formula  space group  theory  heat of formation [eV/atom]  experimental value
monoclinic Zr5Se8  Cm  r2SCAN+rVV10  -1.52  -
orthorhombic Cu3AsSe4  Pmn21  r2SCANh  -0.22  Cu3AsSe4 (I-42m): formation enthalpy = -146.3 kJ/mol, or -0.1895 eV/atom (powder, 298 K, EMF)